DFT results

LiTaOF4 [#1] by DFT-r2SCAN → ΔH_f -3.38 eV atom⁻¹
SrPtSb [#187] by DFT-PBEsol → density 8.55 g/cc, electronic DOS g(E_F) 0.47 per eV per atom
GaF (gallium monofluoride) [#129] by r2SCAN+D4 → V/N 15.4 Å³/atom
CaO2 (calcium peroxide) [#62] by HSE06, of the electrons alone, at long wavelengths → birefringence Δn 0.104, refractive index 1.725 [measured: CaO2 (tetragonal, I4/mmm): refractive index 1.895 (at 589 nm)]
scheelite-type PWO [#88] by a calculation of effective masses (r2SCAN on HSE06's structure, without spin-orbit coupling) → average hole effective mass (r2SCAN) 1.73 m₀, DOS effective mass of electrons m_de 4.24 m₀, minimum directional electron effective mass 0.77 m₀, largest principal value of the conduction-band effective mass tensor 13.37 m₀, vertical energy gap from the conduction band edge to the next band up 0.57 eV, hole density-of-states effective mass 5.07 m₀
La2O2BrCl [P4mm], temperature: 300 by Boltzmann equation in PET-MAD, on a structure that the potential relaxed and DFT didn't → direction-averaged lattice thermal conductivity at 300 K from the phonon BTE with a machine-learning interatomic potential 4.89 W m⁻¹ K⁻¹, phonon thermal conductivity in the direction of highest conductivity at 300 K from Boltzmann transport calculations with an ML potential 6.65 W m⁻¹ K⁻¹, lowest principal lattice thermal conductivity (LTC) at 300 K from a phonon BTE calculation with a machine learning potential (MLP) 1.36 W m⁻¹ K⁻¹, max/min LTC anisotropy at 300 K (MLIP-BTE) 4.87, isotropic average of κ_l at 300 K in the absence of isotopic disorder (MLFF-based Boltzmann transport calculation) 4.92 W m⁻¹ K⁻¹, mode-averaged relative phonon linewidth ⟨Γ/ω⟩ (MLFF + BTE, 300 K) 1.7 %
SrIn8 [#139] by DFT-r2SCAN → hyperbolic bandwidth 0.00 eV, C*_ab 1, lightness L* 93, a* (CIE 1976 L*a*b*) -1, CIELAB b* 0.00, minimum plasma energy over polarizations 5.05 eV
YAgS2 [#166] by DD-r2SCANH with spin-orbit coupling → calculated bandgap 3.29 eV
Ba2CaLaSb3 [Pnma] by r2SCAN+rVV10 → V/N 38.6 Å³/atom
Rb2SrHfO4 [#82] by DFT-HSE06 → calculated lowest direct bandgap 4.50 eV
NaRhO2 [#166], temperature: 300, grain: 20 by Boltzmann equation in PET-MAD, on a structure that the potential relaxed and DFT didn't → direction-averaged lattice thermal conductivity at 300 K from the phonon BTE with a machine-learning interatomic potential 37.48 W m⁻¹ K⁻¹, phonon thermal conductivity in the direction of highest conductivity at 300 K from Boltzmann transport calculations with an ML potential 51.05 W m⁻¹ K⁻¹, lowest principal lattice thermal conductivity (LTC) at 300 K from a phonon BTE calculation with a machine learning potential (MLP) 10.33 W m⁻¹ K⁻¹, max/min LTC anisotropy at 300 K (MLIP-BTE) 4.94, isotropic average of κ_l at 300 K in the absence of isotopic disorder (MLFF-based Boltzmann transport calculation) 37.50 W m⁻¹ K⁻¹, mode-averaged relative phonon linewidth ⟨Γ/ω⟩ (MLFF + BTE, 300 K) 1.2 %
ZnC2N3 [#12] by r2SCAN+rVV10 → frequency of the lowest-lying optical mode 41 cm-1, highest Γ-point phonon frequency including LO–TO splitting 2340 cm-1, summed width of the hyperbolic frequency windows 223 cm-1, lowest IR-active phonon frequency 90 cm-1
LiBi [#123] by DFT-r2SCAN → room-temperature resistivity 12.4 μΩ-cm
La2Ni2Sn [#71] by DFT-r2SCAN → net magnetization 0.00 μB per atom
LiAlSe2 (lithium aluminum selenide) [#33] by DFT-HSE06 → calculated bandgap 4.17 eV [measured: band gap 3.6 eV (powder, optical band gap)]
antiperovskite Y3AlC by DFT-r2SCAN → V/N 23.4 Å³/atom
Sn2(BF4)F3 [P3m1] by r2SCAN+rVV10 → V/N 16.8 Å³/atom [measured: Sn2(BF4)F3 (P21/c): volume 16.80 Å³/atom (diffraction)]
La3ScO6 [#14] by DFT-HSE06 → high-frequency dielectric constant 4.18, min. optical phonon freq. (Γ point) 59 cm-1, highest Γ-point phonon frequency including LO–TO splitting 624 cm-1
NaVMoO6 [#11] by DFT-r2SCAN → high-frequency dielectric constant 3.93, min. optical phonon freq. (Γ point) 60 cm-1, highest Γ-point phonon frequency including LO–TO splitting 1029 cm-1, lowest IR-active phonon frequency 64 cm-1, static birefringence 2.26
SmTaO4 (samarium tantalate) [#13] by DFT-HSE06 (remark: 4f levels left out) → calculated lowest direct bandgap 6.02 eV [measured: SmTaO4 (C2/c): optical gap 3.68 eV (diffuse reflectance)]
Ba2BiScO6 [#225] by r2SCAN+rVV10 → density 7.11 g/cc, E_compound − E_competing phases -113 meV/atom, E_coh per atom 5.59 eV atom⁻¹
Ti2AlB2 [P63/mmc] by DFT-r2SCAN → room-temperature resistivity 15.3 μΩ-cm
LiNbB4 [#191] by DFT-PBEsol → thermal pressure coefficient at 300 K (PBEsol) 3.38 MPa/K
NaCu4S4 [P-3m1], wavelength: 633, thickness: 10 by r2SCAN+rVV10 → minimum plasma energy over polarizations 0.27 eV, photon-energy span of the optically clear window above the lowest-lying plasmon mode 0.63 eV, R at 633 nm 14 %, localized surface plasmon resonance quality factor −ε_1/ε_2 at 633 nm 0.00, lightness L* 51, a* (CIE 1976 L*a*b*) -4